DFT results

crystal & space group & case & measured & functional & remark & volume [Å³/atom] \\
\hline
ScYSe3 & P21/m & - & - & PBEsol & - & 25.7 \\
rhombohedral VCu₃Se₃Te & R3m, No. 160 & - & - & PET-OMAD-S (machine-learned potential) & - & 21.8 \\
rhombohedral ordered In₀.₅Al₀.₅N & R3m, No. 160 & +0.8% equibiaxial strain in (101̄0) & - & PBEsol & - & 13.0 \\
half-Heusler PdScSb & - & +1.5% equibiaxial strain in (001) & - & PET-OMat-S (machine-learned potential) & - & 22.0 \\
tetragonal AuNi & P4/nmm, No. 129 & under 2 GPa & - & EAM (force field) & doubtful: it relaxed to a cell whose proportions differ from the given one's by over 8% & 13.8 \\
trigonal MoNbS₃Se & P3m1, No. 156 & - & - & r2SCAN+D3(BJ) & - & 19.3 \\
orthorhombic Zn₂Pt₂IrNiTa₂ & C222, No. 21 & - & - & PBEsol & - & 14.4 \\
tetragonal AlLa₂CaO & P4/mmm, No. 123 & - & - & PBEsol & - & 23.7 \\
orthorhombic Pt₂Ir₃Gd & Cmmm, No. 65 & - & - & MACE-MPA-0 (machine-learned potential) & - & 17.9 \\
triclinic C₂F₆O₃ & P1̄, No. 2 & under 3 GPa & C2F6O3 (P-1) at ambient pressure: volume 12.73 Å³/atom (diffraction) & HSE06+D3(BJ) & - & 10.7 \\
tetragonal ZnCu₂Cl₄ & P4̄2m, No. 111 & - & - & AM05 & - & 21.8 \\
Y2SSe2 & C2/m & - & - & r²SCAN & - & 27.8 \\